Gd4PtHg2Ga (Pmmm), -2.25% uniaxial strain along [010] by DFT-PBEsol => lattice parameter a 3.626 angstrom, unit cell dimension b 6.915 angstrom, lattice constant c 7.429 angstrom, mass density 11.54 g/cm³, mean NN distance 3.069 angstrom, minimum distance from Gd to its nearest neighbors 3.018 angstrom
Fe-Co-Ni compound Fe4CoNi3 (P4/mmm, tetragonal) by PET-OMat-S (machine-learned potential) => average volume per atom 11 Å³ per atom
calcium cobalt nickel germanide (CaCoNiGe2) (I-4m2, tetragonal) by DFT-PBEsol => minimum optical phonon frequency ω_min at the Γ point (imaginary modes negative) 121.4 cm-1
Sr-Mg-Al compound SrMg6Al2 (P4/mmm, tetragonal), +1.5% (001) biaxial strain, out-of-plane dimension fixed by DFT-PBEsol => strain energy 2.843 meV per atom, direction-averaged in-plane stress σ_ip (positive for tension) 1.244 GPa
Ru3Ir (P3m1), -3.6% biaxial strain in the (0001) plane by PET-OMAD-S (machine-learned potential) => strain energy 84.13 meV per atom, direction-averaged in-plane stress σ_ip (positive for tension) -30.53 GPa
yttrium niobium vanadium oxide (Y2NbVO8) (I-4m2, tetragonal), +1% (110) biaxial strain, out-of-plane dimension fixed by DFT-HSE06 => mean NN distance 1.861 angstrom, minimum distance from Nb to its nearest neighbors 1.835 angstrom, d_max from Nb to its first coordination shell 1.835 angstrom
vanadium cobalt silicide (VCo4Si5) (P3m1, trigonal) by DFT-HSE06 => mean density of states in a window of roughly ±0.2 eV centred on E_F 0.297 states/eV per atom
Ir-Ag-Cu compound IrAgCu2 (P2/m, monoclinic) by optB86b-vdW => average volume per atom 14 Å³ per atom
calcium bismuth hafnium oxide (CaBi2HfO6) (R3, rhombohedral) by TASK (remark: doubtful) => direction-averaged hole mass m_h (harmonic mean) 3.186 mₑ
C4H10Se (P1, triclinic), (010) in-plane biaxial strain of +1.5% by TASK (remark: doubtful) => m_e* 1.54 mₑ
HfSiO4 (I41/amd, tetragonal), (001) in-plane biaxial strain of -1% by MACE-MPA-0 (machine-learned potential) => average volume per atom 11 Å³ per atom; vs lab value: unstrained HfSiO4 (I41/amd): volume 10.73 Å³/atom (diffraction)
K2HgSiTe4 (I-42m), +1.5% uniaxial strain along [001] by DFT-PBEsol (remark: doubtful) => direction-averaged hole mass m_h (harmonic mean) 0.692 mₑ